Computed values

We ran DFT-PBEsol on cubic Li3Ag (Fm-3m, No. 225) and found that its lowest optical-branch frequency at the BZ center (negative for an imaginary mode) is 173.4 cm⁻¹.
We ran DFT-r2SCAN on WTeO6 (P4/mmm) and found that its Debye temperature from elastic constants is 662.2 K.
When Sn6Pb2SSe5Te2 (Pm) is calculated with DFT-PBEsol, the atomic volume is 27.2 Å^3/atom.
When monoclinic PtVGeSi (Pm, No. 6) is calculated with DFT-PBEsol, the mean bond length between the V site and its 10 nearest neighbours is 2.675 angstrom.
We ran DFT-r2SCAN on In4Te2SeS (P3m1) (+0.75% biaxial strain in the (0001) plane) and found that its hole eff. mass (directional harmonic avg.) is 0.152 m0.
We ran rVV10 on trigonal Pb2SnI6 (P-3m1, No. 164) (-1.5% biaxial strain parallel to (0001)) and found that its atomic volume is 41.6 Å^3/atom.
When monoclinic ordered GeS0.25Se0.75 (Pm, No. 6) is calculated with GW (G0W0@PBEsol), the calculated lowest direct band-gap energy E_dir is 1.306 eV.
We ran MACE-MPA-0 (machine-learned potential) on FeB-type YNi (-1.6% biaxial strain parallel to (001)) and found that its atomic volume is 20.0 Å^3/atom. When unstrained YNi (Pnma) is measured, the volume is 20.34 Å³/atom (diffraction).
We ran PET-OMAD-S (machine-learned potential) on orthorhombic CdMg2ZnO4 (Amm2, No. 38) ((001) plane strained biaxially by +2.4%, remaining dimensions unchanged) and found that its strain energy per atom is 11.70 meV atom⁻¹ and its average in-plane stress (tensile positive) is 5.557 GPa.
When rhombohedral Mn2Se3 (R-3c, No. 167) (same cell size and shape as Mn2S3) is calculated with DFT-PBEsol, the nearest-neighbor distance averaged over all atoms is 2.278 angstrom and the mean bond length between the Se site and its 4 nearest neighbours is 2.302 angstrom.
When rhombohedral W2MoN3 (R32, No. 155) (R32-ordered, unlike-pair fraction 67%) is calculated with DFT-PBEsol, the atomic volume is 10.0 Å^3/atom.
We ran PBE+rVV10L on monoclinic IrPdNi2Si2Ge2 (Pm, No. 6) (+1.5% biaxial strain parallel to (001)) and found that its density of states within about 0.2 eV of the Fermi energy is 0.305 states/eV per atom.
We ran PBE+U on monoclinic SrGd2Ag8Ga3 (C2/m, No. 12) and found that its unit-cell edge length a is 16.42 angstrom, its b-axis lattice constant is 4.651 angstrom, its c is 9.204 angstrom and its interaxial angle β in the conventional cell is 122.1 °.
When tetragonal Cu3AsSe4 (I-42m, No. 121) is calculated with DFT (LDA), the density of states within about 0.2 eV of the Fermi energy is 0.310 states/eV per atom.
We ran DFT-PBE on Cu2SnPd (P-6m2) and found that its density of states within about 0.2 eV of the Fermi energy is 0.473 states/eV per atom, its ħω_p (directional average) is 7.023 eV, its ωp (basal plane) is 7.078 eV, its Drude plasma energy ħω_p along the c axis is 6.913 eV, its direction-averaged resistivity scaling figure of merit (ρ0λ) is 8.822 10⁻¹⁶ Ω m² and its ρλ figure of merit for basal-plane transport is 8.603 10⁻¹⁶ Ω m².
We ran RPBE on rhombohedral PbNi3SnS2 (R-3m, No. 166) and found that its heat of formation is -0.29 eV atom⁻¹.
When MnP-type iron monoarsenide (Pnma, No. 62) (at a pressure of 5 GPa) is calculated with DFT-r2SCAN (remark: doubtful), the density of states within about 0.2 eV of the Fermi energy is 0.086 states/eV per atom.
We ran MACE-MPA-0 (machine-learned potential) on cubic RbPb2O6I (Fm-3m, No. 225) and found that its lowest optical-branch frequency at the BZ center (negative for an imaginary mode) is -233.6 cm⁻¹.
We ran PW91 on trigonal ScGaAs2 (P3m1, No. 156) and found that its atomic volume is 26.4 Å^3/atom.
When monoclinic ordered Ge1.5Si1.5N4 (Pm, No. 6) is calculated with revPBE, the electron effective mass is 0.44 m0.
When cubic CaF2 (calcium difluoride) (Fm-3m, No. 225) (-1% biaxial strain parallel to (111)) is calculated with GW (G0W0@PBE), the calculated E_gap is 10.99 eV. As measured, unstrained CaF2 (Fm-3m) has a band gap of 11.8 eV.
When hexagonal BN (boron nitride) (P-6m2, No. 187) is calculated with GW (G0W0@PBE), the calculated E_gap is 5.95 eV. As measured, BN (P-6m2) has an optical gap of 6.04 eV (deep-UV cryogenic micro-photoluminescence of the exciton).
When monoclinic ordered In0.25Ga0.75P (Cm, No. 8) is calculated with HSE06@PBE, the calculated E_gap is 1.85 eV.
When rhombohedral Fe4Co3 (R-3m, No. 166) is calculated with DFT-PBE, the calculated E_gap is 0.00 eV.
When Cd2TeS (P4/mmm) is calculated with DFT-PBEsol, the bulk modulus is 69 GPa.
We ran DFT-r2SCAN on cubic double perovskite Ba2BiSbO6 and found that its calculated E_gap is 2.17 eV.
We ran PBE+D3(BJ) on trigonal Al4Te2SeS (P3m1, No. 156) (+1.6% biaxial strain parallel to (0001)) (remark: without LO-TO splitting) and found that its highest phonon wavenumber at q = 0 (without LO–TO splitting) is 450 cm⁻¹.
We ran PBE+U on monoclinic Ca2CrP2O9 (P2_1/m, No. 11) and found that its largest atomic spin magnetic moment is 2.240 μ_B.
We ran GW (G0W0@PBE) on rhombohedral CsBrF6 (cesium hexafluorobromate(V)) (R-3, No. 148) and found that its calculated E_gap is 6.98 eV.
When cubic HgZnIn4O8 (F-43m, No. 216) is calculated with DFT-PBE, the atomic volume is 14.1 Å^3/atom.
We ran DFT-PBE on Al2SiO5 (Pnnm) (-0.75% biaxial strain in the (001) plane) and found that its atomic volume is 10.9 Å^3/atom. As measured, unstrained Al2SiO5 (Pnnm) has a volume of 10.69 Å³/atom (diffraction).
When InGa (Aem2) is calculated with DFT (LDA), the calculated E_gap is 0.00 eV.